DFT results

| Formula | Symmetry | Case | Method | Remark | Atomic volume [A^3/atom] | experimental value |
|---|---|---|---|---|---|---|
| Li3VTe4 | P-43m, cubic | - | PET-OMAD-S (machine-learned potential) | - | 34.6 | - |
| LaMnGe | P4/nmm, tetragonal | +2% uniaxial strain along [001] | r²SCAN | doubtful: it relaxed to a cell whose proportions differ from the given one's by over 8% | 23.3 | - |
| SeO3 | P6322 | - | GGA-PBEsol | - | 9.3 | SeO3 (P-421c): volume = 15.32 Å³/atom (diffraction) |
| TiVO4 | I-4m2, tetragonal | +1.5% biaxial strain in the (001) plane | GGA-PBEsol | - | 11.0 | - |